compound, symmetry, case, functional, remark, result, observed
SrCaSn₂O₆, "P4/mmm, No. 123", -, SevenNet-l3i5 (machine-learned potential), -, formation energy from the elements -2.12 eV atom⁻¹, -
Cu, "I4/mmm, No. 139", -, EAM (force field), -, average volume per atom 11.8 Å^3/atom, Cu (Fm-3m): volume 11.81 Å³/atom (diffraction)
PtPdNi₂, "I4/mmm, No. 139", -, SevenNet-0 (machine-learned potential), -, formation energy from the elements -0.05 eV atom⁻¹, -
PdIrSi, "P-62m, No. 189", -, r2SCAN, -, calculated band gap 0.00 eV, -
In2PAs, Ima2, -, PBEsol, -, energy relative to the R3m ordering -0.643 meV atom⁻¹, -
ZrMoS₃Te, "P3m1, No. 156", -, LDA, -, electronic density of states near the Fermi level (within about 0.2 eV) 0.624 states/eV per atom, -
V2WO8, Cm, -, r2SCAN, -, magnetic moment 0.00 μB per atom, -
Pt3Ga2Sn2, Cm, -, SevenNet-l3i5 (machine-learned potential), -, bulk modulus B 105 GPa, -
LuNbO4, P21, -, SevenNet-l3i5 (machine-learned potential), -, "Hill shear modulus 77.45 GPa; E_VRH 202.6 GPa; VRH Poisson's ratio 0.308; polycrystalline longitudinal elastic wave velocity v_l 6.035 km s⁻¹; speed of sound (shear waves, polycrystal) 3.180 km s⁻¹; Debye temperature from elastic constants 462.5 K", -
Cd4SSe3, Cm, +2% uniaxial strain along [010], MACE-MPA-0 (machine-learned potential), -, strain energy 1.315 meV atom⁻¹; tension-positive uniaxial stress 0.721 GPa, -
ordered Sc₀.₆Ga₀.₄N, "I4/mmm, No. 139", -, WC, -, calculated band gap 0.16 eV, -
Ga₄PN₃, "P-43m, No. 215", -, CHGNet 0.3.0 (machine-learned potential), -, average volume per atom 14.3 Å^3/atom, -
SrSnSe₂, "R-3m, No. 166", -, LDA, -, hole conductivity effective mass (directional harmonic mean) 0.326 m0, -
InScPI, "P4mm, No. 99", -, optB88-vdW, -, electronic density of states near the Fermi level (within about 0.2 eV) 0.083 states/eV per atom, -
rock-salt SnSe, -, -, LDA, -, Hill shear modulus 32.00 GPa; E_VRH 81.48 GPa; single-crystal elastic constant C11 153.5 GPa; single-crystal elastic constant C12 13.09 GPa; single-crystal elastic constant C44 17.72 GPa; VRH Poisson's ratio 0.273, "SnSe (Pnma): shear modulus 9.7 GPa (ultrasonic pulse echo); SnSe (α, Pnma): Young's modulus 39 GPa, Poisson's ratio 0.22"
ordered GaSe₀.₅S₀.₅, "P-6m2, No. 187", "P-6m2 chemical order, 0% hetero-pairs", PBE+D3(BJ), -, average volume per atom 23.1 Å^3/atom, -
Ca₂AsCl, "P3m1, No. 156", +1.5% isotropic strain within the (0001) plane, r2SCAN, -, calculated minimum direct energy gap 2.220 eV, -
BiVSe₄, "P-6m2, No. 187", -, PET-OMat-S (machine-learned potential), doubtful: it includes the strain energy of another functional's geometry, formation energy from the elements -0.20 eV atom⁻¹, -
ordered Sc₀.₅Ga₀.₅N, "R-3m, No. 166", "under biaxial strain of +1% in the (0001) plane, other dimensions fixed", PBEsol, -, "lowest zone-centre optic mode frequency (negative when imaginary) 128.3 cm-1; relative permittivity ε_r (electronic contribution, averaged over directions) 9.098", -
ordered MoS₁.₅Se₀.₅, "P3m1, No. 156", +1.2% [1-100] uniaxial strain, LDA, -, average volume per atom 17.7 Å^3/atom, -
PtCu4Al2, R3m, +0.8% uniaxial strain along [0001], PBE, -, electronic density of states near the Fermi level (within about 0.2 eV) 0.335 states/eV per atom; strain energy 0.552 meV atom⁻¹; tension-positive uniaxial stress 1.414 GPa, -
Zn₃O₂S, "Imm2, No. 44", under 3 GPa, HSE06@PBE, -, calculated minimum direct energy gap 1.713 eV, -
RbAu₂Br₃, "Cmcm, No. 63", -, HSE06@PBE, -, calculated minimum direct energy gap 2.326 eV, -
In2GaSb3, P3m1, -, r2SCAN, -, formation energy from the elements -0.22 eV atom⁻¹, -
RuAsP, "Pmn2₁, No. 31", -2.25% axial strain along [001] at fixed cross-section, GW (G0W0@PBE), -, calculated band gap 0.86 eV, "unstrained RuAsP (phase not stated): optical gap 0.8 eV (298 K, approximate, sintered powder, diffuse reflectance)"
B2 MnZn, -, -2.4% isotropic strain within the (001) plane, PBE, -, average volume per atom 13.9 Å^3/atom, unstrained MnZn (Pm-3m): volume 14.47 Å³/atom (diffraction)
alpha-BeCl₂, -, +2.4% isotropic strain within the (001) plane, PBEsol+D3, -, calculated band gap 6.51 eV, -
In3SbBi2, Pmm2, -2% biaxial strain in the (001) plane, PBE+D3, -, mean in-plane stress (negative in compression) -1.114 GPa, -
ordered HgS₀.₅Te₀.₅, "P-4m2, No. 115", +1% [001] uniaxial strain, r2SCAN+rVV10, -, strain energy 0.200 meV atom⁻¹; tension-positive uniaxial stress 0.218 GPa, -
SnGeSiS₆, "P2, No. 3", -, PBE+D3, -, calculated band gap 1.11 eV, -
FeTaO₂Se₂, "P2/m, No. 10", -, LDA+U, -, calculated band gap 0.00 eV, -
matlockite-type BaFCl, "P4/nmm, No. 129", -, PET-OMat-S (machine-learned potential), without LO-TO splitting, ω_max(Γ) 270 cm-1, -